Calculated properties

Within DFT-PBE, W2ReO9 in Cmmm (-0.75% uniaxial strain parallel to [100]) (remark: doubtful) is found to have a DOS within ~0.4 eV of EF of 0.154 states/eV per atom. An atomically thin sheet of PbSeO3 was studied in WC, where its electron affinity χ equals 5.27 eV. Within DFT-PBEsol, NiPt in R-3m (+2.4% uniaxial strain along [0001]) is found to have a lattice constant a of 2.664 angstrom, a unit-cell parameter c of 12.85 angstrom, a volumetric mass density of 16.00 g cm⁻³, a mean distance to the closest neighbouring atom of 2.637 angstrom, a shortest Ni–neighbor distance in the first coordination shell of 2.637 angstrom and a largest Ni–ligand distance in the first coordination shell of 2.664 angstrom. Within PBE+D3(BJ), HfS2 in I-42d is found to have a speed of sound (shear waves, polycrystal) of 1.336 km s⁻¹ and an elastic Debye temperature θD of 147.4 K. Within DFT-PBE, 4H-SiC in P63mc (-0.8% uniaxial strain parallel to [0001]) is found to have an energy difference ΔE with respect to the unstrained lattice of 1.279 meV/atom and a uniaxial stress (tension positive) of -4.228 GPa. Within DFT (LDA), ordered MgSe0.75S1.25 in P1 is found to have a hole effective mass mh* harmonically averaged over directions of 0.580 m_0. Cu2ZnSnS4 in I-4 (-3% uniaxial strain parallel to [001]) was studied in DFT-PBEsol, where its volume per atom equals 19.3 A^3/atom. Measurements on unstrained Cu2ZnSnS4 (I-4) find a volume of 20.02 Å³/atom (293 K, diffraction). Within DFT-HSE06, an atomically thin sheet of ScBiSe2Te is found to have a theoretical direct gap Eg,dir of 2.269 eV. Within PET-OMat-S (machine-learned potential), InAuNiSn in P3m1 is found to have a bulk elastic modulus of 86 GPa. Ru3Ir in Imm2 (+0.8% biaxial strain in the (100) plane) was studied in DFT-PBEsol, where its lattice constant a equals 2.686 angstrom, its length of lattice vector b equals 8.608 angstrom, its unit-cell parameter c equals 4.715 angstrom, its volumetric mass density equals 15.09 g cm⁻³, its mean distance to the closest neighbouring atom equals 2.654 angstrom and its shortest Ru–neighbor distance in the first coordination shell equals 2.652 angstrom. Within PBE+U, Ca3FeNiO6 in R-3c is found to have a formation energy from the elements of -2.42 eV/atom. TaSi3C3Sn in P3m1 was studied in DFT-PBE, where its DOS within ~0.2 eV of EF equals 0.501 states/eV per atom.